We ran LAK on NbSnPtS6 in P3m1 and found that its DOS within ~0.2 eV of E_F is 0.256 states/eV per atom. We ran r2SCAN meta-GGA on MnFe2Si3 in Cmmm (using the MnFe2Ge3 cell parameters) and found that its DOS within ~0.2 eV of E_F is 0.464 states/eV per atom, its spin polarization near the Fermi level is 21.27 %, its isotropic shear modulus μ (Hill approximation) is 69.75 GPa, its modulus of elasticity (Hill average) is 162.1 GPa, its maximum spin magnetic moment on a single atom is 2.719 μB and its Poisson's ratio (Voigt–Reuss–Hill average) is 0.162. When ε-MoO3 (under +1.5% shear between [100] and [010]) is calculated with r2SCAN+rVV10, the median energy of optical transitions is 5.896 eV, the strain-induced change in total energy is 0.626 meV/atom and the shearing stress is 1.071 GPa. When hcp Ar in P6_3/mmc is calculated with r2SCAN+rVV10, the average electron effective mass is 0.54 mₑ. When Ar (solid, Fm-3m) is measured, the electron mass is 0.5 m_e (from Wannier series of Xe impurity, impurity exciton spectra). We ran MACE-MPA-0 (machine-learned potential) on CaPt2GeSi in P4/nmm and found that its volume per atom is 18.5 Å^3/atom. When HfTi2Cr2N5 in R3m is calculated with HSE06 hybrid DFT, the DOS within ~0.2 eV of E_F is 0.168 states/eV per atom, the spin polarization near the Fermi level is -10.23 % and the maximum spin magnetic moment on a single atom is 2.590 μB. When Cu3AsSe4 in Pc is calculated with HSE06 hybrid DFT (remark: doubtful: it includes the strain energy of another functional's geometry), the energy relative to the I-42m ordering is 109.4 meV/atom. We ran PET-MAD-S 1.6 (machine-learned potential) on TiNiGe in P-62m ((10-10) biaxial strain, ε = +1.6%) and found that its volume per atom is 13.9 Å^3/atom. We ran r2SCAN meta-GGA on B5P2Bi2Sb in R3m ((11-20) plane strained biaxially by -3.6%, remaining dimensions unchanged) and found that its mean nearest-neighbour distance is 2.038 Å, its minimum first-shell coordination distance d_min of Bi is 2.210 Å and its distance from bismuth to the furthest atom in its first coordination sphere is 2.306 Å. When GaBNSb in P3m1 is calculated with r2SCAN+rVV10, the volume per atom is 15.4 Å^3/atom. We ran HSE06 hybrid DFT on Sr2CaNAs in P4/mmm and found that its computed smallest valence-to-conduction band gap at the same k-point is 0.938 eV. When CaPbC2O6 in R-3 is calculated with DFT (PBEsol), the volume per atom is 13.3 Å^3/atom. We ran r2SCAN meta-GGA on HfAuSiAs in P4/nmm and found that its computed E_gap is 0.00 eV. We ran DFT (PBEsol) on Ge4SSe2Te in P4mm (remark: without LO-TO splitting) and found that its maximum zone-center phonon frequency (no LO-TO splitting) is 247 1/cm. We ran HSEsol on NiCu2Al4 in Cmmm (remark: without LO-TO splitting) and found that its maximum zone-center phonon frequency (no LO-TO splitting) is 379 1/cm. We ran HSE06+D3 on C6H6N2O5 in P2_1/c and found that its volume per atom is 10.0 Å^3/atom. Experiment gives it a volume of 10.14 Å³/atom (150 K, diffraction). We ran MACE-MPA-0 (machine-learned potential) on VTi2Si3C6 in P3m1 (uniaxial strain ε = +2% along [11-20]) and found that its volume per atom is 11.6 Å^3/atom. When PbS3 in P2_1/m (under 1.5 GPa pressure) is calculated with QSGW (remark: doubtful), the computed E_gap is 0.61 eV. When ReF6 in R-3 is calculated with r2SCAN+D3(BJ), the net magnetic moment μ is 0.14 μ_B/atom. When Rb2KCu3P2 in R-3m is calculated with DFT (PBEsol), the transverse acoustic velocity v_T in polycrystalline form is 1.543 km/s and the Debye characteristic temperature from elastic data is 178.1 K. We ran MACE-MPA-0 (machine-learned potential) on HfAuZn4 in P6/mmm and found that its single-crystal elastic constant C44 is 16.72 GPa, its Poisson's ratio (Voigt–Reuss–Hill average) is 0.349, its longitudinal sound velocity v_l (polycrystalline) is 3.656 km/s, its transverse acoustic velocity v_T in polycrystalline form is 1.759 km/s and its Debye characteristic temperature from elastic data is 232.5 K. We ran EAM (force field) on CoPt4 in I4/mmm and found that its single-crystal elastic constant C44 is 89.15 GPa, its Poisson's ratio (Voigt–Reuss–Hill average) is 0.381, its longitudinal sound velocity v_l (polycrystalline) is 4.275 km/s, its transverse acoustic velocity v_T in polycrystalline form is 1.878 km/s and its Debye characteristic temperature from elastic data is 260.8 K. When NiZn2Ga in P6_3/mmc is calculated with r2SCAN meta-GGA, the volume per atom is 13.7 Å^3/atom. When Ti3Ru4Ni2Al3 in P3m1 is calculated with DFT (PBEsol), the DOS within ~0.4 eV of E_F is 0.523 states/eV per atom and the configurational energy relative to the ordered P-3m1 structure containing 67% unlike pairs is 4.876 meV/atom.